First-principles data

compound  space group  system  theory  result  measured
ordered Sn0.5Si0.5O2 (010)  Pc, No. 7  16.0 Å thick  HSE06@PBE  calculated direct gap Eg,dir 4.629 eV  -
Hg8SSeTe6  Pmm2  -  r2SCAN meta-GGA  V/N 33.5 Å³/atom  -
ordered Hf0.25Ti0.75O2  P-4m2, No. 115  -  GGA-PBE  unit-cell parameter a 3.859 Å; c lattice constant 9.926 Å  -
ordered PtGe0.5Si0.5 (100)  Pmn21, No. 31  7.3 Å thick  GGA-PBEsol  DOS within ~0.2 eV of EF 0.404 states/eV per atom  -
Zr3W2Si3  P63/mcm, No. 193  neutral vacant Si site, 32-atom simulation cell  GGA-PBEsol  average nearest-neighbor outward relaxation at the defect site -0.039 Å; largest displacement magnitude among host-lattice atoms 0.612 Å  -
Al5P2As3  R3m  -  HSE03  calculated bandgap 1.90 eV  -
alpha-GeSe  Pnma, No. 62  sheet, 2 layers thick  rev-vdW-DF2  calculated bandgap 1.01 eV  GeSe (Pnma): band gap = 1.26 eV (nanostructure, 4 layers, diffuse reflectance)
Si2GeO6  C2, No. 5  -  PW91  calculated width of the largest electronic gap close to EF 4.579 eV; calculated gap between the highest occupied and lowest unoccupied levels 4.579 eV  -